* Mg<sub>6</sub>Eu<sub>2</sub>YNi<sub>9</sub> (P6/mmm, hexagonal): PBE+U highest spin moment of any atom 6.730 μ_B
* SiGe (C2/m, monoclinic): GFN1-xTB (tight binding) incompressibility 77 GPa
* LiIrGa2 (Fm-3m): PBEsol volume per atom 13.6 Å^3/atom; vs lab value: volume 13.53 Å³/atom (diffraction)
* ZrHfO<sub>4</sub> (P2<sub>1</sub>/m, monoclinic), at p = 6 GPa: HSE06@PBE theoretical minimum vertical band gap 6.381 eV
* LiCuCl<sub>2</sub> (R3m, rhombohedral), at p = 1.5 GPa: PBE cell length a 3.830 Å, cell parameter along the c axis 18.46 Å, ρ 3.003 g/cc, ⟨d<sub>NN</sub>⟩ 2.329 Å, mean Li-site bond distance (CN = 4) 2.335 Å
* MgTiO<sub>3</sub> (P4mm, tetragonal): AM05 (remark: without LO-TO splitting) highest phonon wavenumber at q = 0 (without LO–TO splitting) 826 cm^-1; vs lab value: MgTiO3 (R-3): highest zone-centre phonon 714 cm⁻¹ (powder, 293 K, Raman spectroscopy)
* LaAu<sub>3</sub>SiAl (P2/m, monoclinic), -4.5% strain applied along the [100] axis: PBEsol volume per atom 18.7 Å^3/atom
* SrHfO3 (P4/mbm): r2SCAN volume per atom 13.6 Å^3/atom